DFT (PBEsol) gives BSi2Sb [I-42d] a stiffness matrix element C33 of 151.3 GPa, a stiffness matrix element C44 of 81.04 GPa, a Hill-averaged Poisson ratio of 0.229, a longitudinal sound velocity vl (polycrystalline) of 6.514 km s⁻¹, an isotropic aggregate VS of 3.864 km s⁻¹ and a ΘD (elastic) of 483.9 K. HSE12s gives LaCu2Al3 [P6/mmm] a stiffness matrix element C33 of 164.1 GPa, a stiffness matrix element C44 of 74.69 GPa, a Hill-averaged Poisson ratio of 0.226, a longitudinal sound velocity vl (polycrystalline) of 5.607 km s⁻¹, an isotropic aggregate VS of 3.335 km s⁻¹ and a ΘD (elastic) of 420.1 K. GFN1-xTB (tight binding) predicts that WTiMoS6 [P3m1] (remark: doubtful: it relaxed to a cell whose proportions differ from the given one's by over 8%) has a stiffness matrix element C33 of 77.19 GPa, a stiffness matrix element C44 of 7.10 GPa and a Hill-averaged Poisson ratio of 0.306. DFT (PBEsol) predicts that Mg3IrAu2 [P4/mmm] has a stiffness matrix element C33 of 122.0 GPa, a stiffness matrix element C44 of 67.48 GPa, an isotropically averaged Drude plasma energy of 6.219 eV, an unscreened plasma energy in the basal plane of 5.998 eV, a free-carrier plasma energy in the c direction of 6.639 eV and a bulk resistivity × MFP, directional mean of 12.41 10⁻¹⁶ Ω m². DFT (PBEsol) gives Zr5Ni3 [P4/mmm] a stiffness matrix element C33 of 170.6 GPa, a stiffness matrix element C44 of 48.60 GPa, a Hill-averaged Poisson ratio of 0.359, a longitudinal sound velocity vl (polycrystalline) of 4.944 km s⁻¹, an isotropic aggregate VS of 2.320 km s⁻¹ and a ΘD (elastic) of 299.6 K. DFT (PBEsol) gives BaCuGe3 [I4mm] a stiffness matrix element C33 of 114.9 GPa, a stiffness matrix element C44 of 54.29 GPa, a Hill-averaged Poisson ratio of 0.258, a longitudinal sound velocity vl (polycrystalline) of 4.273 km s⁻¹, an isotropic aggregate VS of 2.441 km s⁻¹ and a ΘD (elastic) of 295.3 K. HSE06 hybrid DFT gives RuNi3 [I4/mmm] a stiffness matrix element C33 of 359.2 GPa, a stiffness matrix element C44 of 160.0 GPa, a Hill-averaged Poisson ratio of 0.305, a longitudinal sound velocity vl (polycrystalline) of 6.253 km s⁻¹, an isotropic aggregate VS of 3.309 km s⁻¹ and a ΘD (elastic) of 493.1 K. DFT (PBEsol) predicts that AuZn5 [P-62m] has a stiffness matrix element C33 of 162.8 GPa, a stiffness matrix element C44 of 52.73 GPa, a Hill-averaged Poisson ratio of 0.298, a longitudinal sound velocity vl (polycrystalline) of 4.264 km s⁻¹, an isotropic aggregate VS of 2.289 km s⁻¹ and a ΘD (elastic) of 313.5 K. DFT (PBEsol) gives Sr2Cu2InSi [P4mm] a stiffness matrix element C33 of 60.95 GPa, a stiffness matrix element C44 of 14.98 GPa, an isotropically averaged Drude plasma energy of 3.918 eV, an unscreened plasma energy in the basal plane of 4.574 eV, a free-carrier plasma energy in the c direction of 2.051 eV and a bulk resistivity × MFP, directional mean of 18.22 10⁻¹⁶ Ω m². DFT (PBEsol) predicts that TaNi4 [I4/m] has a stiffness matrix element C33 of 308.1 GPa, a stiffness matrix element C44 of 125.6 GPa, a Hill-averaged Poisson ratio of 0.343, a longitudinal sound velocity vl (polycrystalline) of 5.453 km s⁻¹, an isotropic aggregate VS of 2.666 km s⁻¹ and a ΘD (elastic) of 393.5 K. PBE0 predicts that Ag2SrSnCl6 [R3] has a stiffness matrix element C33 of 27.07 GPa, a stiffness matrix element C44 of 6.88 GPa, a Hill-averaged Poisson ratio of 0.383, a longitudinal sound velocity vl (polycrystalline) of 2.944 km s⁻¹, an isotropic aggregate VS of 1.284 km s⁻¹ and a ΘD (elastic) of 141.5 K. DFT (PBEsol) gives IrZnIn2 [P6_3/mmc] a stiffness matrix element C33 of 230.7 GPa, a stiffness matrix element C44 of 41.36 GPa, a Hill-averaged Poisson ratio of 0.350, a longitudinal sound velocity vl (polycrystalline) of 4.092 km s⁻¹, an isotropic aggregate VS of 1.965 km s⁻¹ and a ΘD (elastic) of 250.3 K. DFT (PBEsol) gives Ta2Pd [P4/nmm] a stiffness matrix element C33 of 296.2 GPa, a stiffness matrix element C44 of 92.19 GPa, an isotropically averaged Drude plasma energy of 5.040 eV, an unscreened plasma energy in the basal plane of 5.517 eV, a free-carrier plasma energy in the c direction of 3.916 eV and a bulk resistivity × MFP, directional mean of 9.167 10⁻¹⁶ Ω m². HSE06 hybrid DFT predicts that SrPtAgGe2 [I-4m2] has a stiffness matrix element C33 of 128.6 GPa, a stiffness matrix element C44 of 41.94 GPa, a Hill-averaged Poisson ratio of 0.311, a longitudinal sound velocity vl (polycrystalline) of 3.911 km s⁻¹, an isotropic aggregate VS of 2.048 km s⁻¹ and a ΘD (elastic) of 248.8 K. DFT-LDA gives CsScCdI6 [P312] a stiffness matrix element C33 of 12.42 GPa, a stiffness matrix element C44 of 5.62 GPa, a Hill-averaged Poisson ratio of 0.364, a longitudinal sound velocity vl (polycrystalline) of 2.097 km s⁻¹, an isotropic aggregate VS of 0.970 km s⁻¹ and a ΘD (elastic) of 91.69 K. DFT (PBEsol) gives La2CuGeAl6 [P4mm] a stiffness matrix element C33 of 117.3 GPa, a stiffness matrix element C44 of 34.82 GPa, a Hill-averaged Poisson ratio of 0.304, a longitudinal sound velocity vl (polycrystalline) of 5.177 km s⁻¹, an isotropic aggregate VS of 2.745 km s⁻¹ and a ΘD (elastic) of 338.0 K. DFT (PBEsol) gives Ti2N2O [I4/mmm] a stiffness matrix element C33 of 256.3 GPa, a stiffness matrix element C44 of 28.43 GPa and a Hill-averaged Poisson ratio of 0.388. DFT (PBEsol) gives Zn2SbBr [P-4m2] a stiffness matrix element C33 of 33.63 GPa, a stiffness matrix element C44 of 18.74 GPa, a Hill-averaged Poisson ratio of 0.291, a longitudinal sound velocity vl (polycrystalline) of 3.372 km s⁻¹, an isotropic aggregate VS of 1.832 km s⁻¹ and a ΘD (elastic) of 201.4 K. DFT (PBEsol) gives LaNi2P2 [I4/mmm] a stiffness matrix element C33 of 180.5 GPa, a stiffness matrix element C44 of 110.4 GPa, a Hill-averaged Poisson ratio of 0.244, a longitudinal sound velocity vl (polycrystalline) of 5.965 km s⁻¹, an isotropic aggregate VS of 3.470 km s⁻¹ and a ΘD (elastic) of 465.6 K. When it is measured, the Debye temperature is 426 K (ThCr2Si2-type body-centred tetragonal, ceramic, calorimetric, low-temperature heat capacity). DFT (PBEsol) predicts that BaAgGa3 [I4mm] has a stiffness matrix element C33 of 85.88 GPa, a stiffness matrix element C44 of 36.65 GPa, a Hill-averaged Poisson ratio of 0.289, a longitudinal sound velocity vl (polycrystalline) of 3.728 km s⁻¹, an isotropic aggregate VS of 2.031 km s⁻¹ and a ΘD (elastic) of 239.8 K. r2SCAN meta-GGA gives InBPAs [P3m1] a stiffness matrix element C33 of 247.3 GPa, a stiffness matrix element C44 of 42.57 GPa, a Hill-averaged Poisson ratio of 0.245, a Vickers hardness predicted by an empirical model of 7.749 GPa, a longitudinal sound velocity vl (polycrystalline) of 5.543 km s⁻¹ and an isotropic aggregate VS of 3.220 km s⁻¹. HSE06 hybrid DFT gives KPbTlBr6 [P312] a stiffness matrix element C33 of 10.28 GPa, a stiffness matrix element C44 of 4.04 GPa, a Hill-averaged Poisson ratio of 0.338, a longitudinal sound velocity vl (polycrystalline) of 1.927 km s⁻¹, an isotropic aggregate VS of 0.952 km s⁻¹ and a ΘD (elastic) of 93.60 K. DFT (PBEsol) predicts that Ta2Nb3CN4 [P-6m2] has a stiffness matrix element C33 of 826.4 GPa, a stiffness matrix element C44 of 210.2 GPa, a Hill-averaged Poisson ratio of 0.235, a longitudinal sound velocity vl (polycrystalline) of 7.544 km s⁻¹, an isotropic aggregate VS of 4.438 km s⁻¹ and a ΘD (elastic) of 663.3 K. DFT (PBEsol) gives Ti4In3 [P6/mmm] a stiffness matrix element C33 of 211.4 GPa, a stiffness matrix element C44 of 72.81 GPa, a Hill-averaged Poisson ratio of 0.222, a longitudinal sound velocity vl (polycrystalline) of 5.493 km s⁻¹, an isotropic aggregate VS of 3.284 km s⁻¹ and a ΘD (elastic) of 408.7 K. DFT (PBEsol) gives YInSe2 [R3m] a stiffness matrix element C33 of 82.91 GPa, a stiffness matrix element C44 of 20.06 GPa, a Hill-averaged Poisson ratio of 0.281, a longitudinal sound velocity vl (polycrystalline) of 3.560 km s⁻¹, an isotropic aggregate VS of 1.963 km s⁻¹ and a ΘD (elastic) of 216.2 K. DFT (PBEsol) gives Pt4Zn6LiAu [I4/mmm] a stiffness matrix element C33 of 175.7 GPa, a stiffness matrix element C44 of 78.02 GPa, a Hill-averaged Poisson ratio of 0.330, a longitudinal sound velocity vl (polycrystalline) of 4.129 km s⁻¹, an isotropic aggregate VS of 2.081 km s⁻¹ and a ΘD (elastic) of 287.6 K. DFT (PBEsol) predicts that V4GaGeC2 [P-6m2] has a stiffness matrix element C33 of 324.4 GPa, a stiffness matrix element C44 of 161.6 GPa, a Hill-averaged Poisson ratio of 0.235, a longitudinal sound velocity vl (polycrystalline) of 7.407 km s⁻¹, an isotropic aggregate VS of 4.361 km s⁻¹ and a ΘD (elastic) of 636.6 K. HSE06 hybrid DFT predicts that CdLaSn [P6_3/mmc] has a stiffness matrix element C33 of 62.62 GPa, a stiffness matrix element C44 of 48.59 GPa, a Hill-averaged Poisson ratio of 0.244, a longitudinal sound velocity vl (polycrystalline) of 3.788 km s⁻¹, an isotropic aggregate VS of 2.203 km s⁻¹ and a ΘD (elastic) of 240.4 K. optB88-vdW predicts that HfTiSe2Te2 [P-3m1] has a stiffness matrix element C33 of 40.04 GPa, a stiffness matrix element C44 of 12.85 GPa and a Hill-averaged Poisson ratio of 0.236. DFT (PBEsol) gives NbZrTa2Ge2 [I4mm] a stiffness matrix element C33 of 346.3 GPa, a stiffness matrix element C44 of 59.35 GPa and a Hill-averaged Poisson ratio of 0.327. DFT (PBEsol) gives KLuO2 [R3m] a stiffness matrix element C33 of 173.6 GPa, a stiffness matrix element C44 of 16.10 GPa and a Hill-averaged Poisson ratio of 0.295. vdW-DF3-opt2 predicts that Sr2SCl2 [R-3m] has a stiffness matrix element C33 of 23.29 GPa, a stiffness matrix element C44 of 8.28 GPa and a Hill-averaged Poisson ratio of 0.271.